Calculated properties

Al2InGa3As6 in No. 157 by PBEsol → mean atomic volume 23.5 Å3/atom
ordered Hf0.5Ti0.5O2 in No. 65 by PBEsol → mean atomic volume 11.5 Å3/atom
PbTiO3 in No. 99 by LDA → mean atomic volume 12.0 Å3/atom; vs measured: volume 12.68 Å³/atom (298 K, diffraction)
ordered In0.25Ga0.75P0.75As0.25 in No. 156 by PET-OMat-S (machine-learned potential) → mean atomic volume 23.0 Å3/atom
CO2 in No. 33 by SevenNet-0 (machine-learned potential) → mean atomic volume 7.7 Å3/atom; vs measured: CO2 (Pa-3): volume 14.82 Å³/atom (150 K, diffraction)
ZrPdSi2 in No. 31 by PET-MAD-S 1.6 (machine-learned potential) → mean atomic volume 15.6 Å3/atom
LuInGa2O6 in P-3m1 by MACE-MPA-0 (machine-learned potential) → mean atomic volume 12.0 Å3/atom
NbN in No. 225 by PBE → mean atomic volume 10.7 Å3/atom; vs measured: volume 10.47 Å³/atom (diffraction)
PbSn4Se5 in No. 139, +0.75% [100] uniaxial strain by PET-OMAD-S (machine-learned potential) → mean atomic volume 26.8 Å3/atom
MnRh in Pm-3m by PBE → mean atomic volume 14.1 Å3/atom; vs measured: volume 14.10 Å³/atom (diffraction)
In2BSb3 in No. 119 by PET-OMAD-S (machine-learned potential) → mean atomic volume 28.2 Å3/atom
InAl2Sb3 in No. 1, +4.5% [001] uniaxial strain by r2SCAN → mean atomic volume 32.0 Å3/atom
NaP2BiSe6 in No. 4, under biaxial strain of -1% in the (001) plane by PBE → mean atomic volume 26.6 Å3/atom
AsTe in No. 225, under biaxial strain of +1% in the (001) plane by LDA → mean atomic volume 24.8 Å3/atom
cubic BaSnO3 in Pm-3m, -1.2% biaxial strain in the (110) plane by PBEsol → mean atomic volume 13.9 Å3/atom; vs measured: unstrained BaSnO3 (Pm-3m): volume 13.87 Å³/atom (diffraction)
CuSe2O5 in No. 15 by r2SCAN+D3(BJ) (remark: not the ground state) → mean atomic volume 13.5 Å3/atom; vs measured: volume 13.97 Å³/atom (292 K, diffraction)
ordered Ba1.5Sr0.5H3NSe6 in No. 174, 2 GPa by PBE → mean atomic volume 22.7 Å3/atom
NbS2 in No. 164 by LDA → mean atomic volume 17.6 Å3/atom
ZrNbN2 in No. 164 by PBE → mean atomic volume 11.4 Å3/atom
ordered Zn0.5Hg0.5Se0.75Te0.25 in No. 6, 6 GPa by PBEsol → mean atomic volume 24.0 Å3/atom
Au2GePSb in Amm2 by SevenNet-0 (machine-learned potential) (remark: doubtful: it relaxed to a cell whose proportions differ from the given one's by over 8%) → mean atomic volume 24.0 Å3/atom
chalcopyrite AgGaSe2 by PBE → mean atomic volume 25.8 Å3/atom; vs measured: volume 24.26 Å³/atom (diffraction)
ordered Hf0.75Zr0.25O2 in No. 115 by LDA → mean atomic volume 10.6 Å3/atom
InS in I4/mcm, +0.75% uniaxial strain along [110] by PBEsol → mean atomic volume 24.3 Å3/atom; vs measured: unstrained InS (Pnnm): volume 23.29 Å³/atom (diffraction)
Mg2ZnO3 in No. 164 by PBE+D3 → mean atomic volume 9.7 Å3/atom
YAl2 in Fd-3m by MACE-MPA-0 (machine-learned potential) → mean atomic volume 20.4 Å3/atom
GeBi2Se2Te2 in No. 166 by PBEsol → mean atomic volume 27.5 Å3/atom
rutile GeO2, 5 GPa by PBE → mean atomic volume 9.5 Å3/atom; vs measured: GeO2 (P42/mnm) at ambient pressure: volume 9.23 Å³/atom (diffraction)
Zn3P2 in Pn-3m by r2SCAN → mean atomic volume 17.9 Å3/atom; vs measured: Zn3P2 (P42/nmc): volume 18.59 Å³/atom (diffraction)
Pd2PtCo3O6 in C2/m by PBEsol → mean atomic volume 10.1 Å3/atom
VHf2S2Se4 in No. 12 by PBE+D3(BJ) (remark: doubtful) → mean atomic volume 21.3 Å3/atom
SrSc2HfO6 in No. 155 by SevenNet-0 (machine-learned potential) → mean atomic volume 12.9 Å3/atom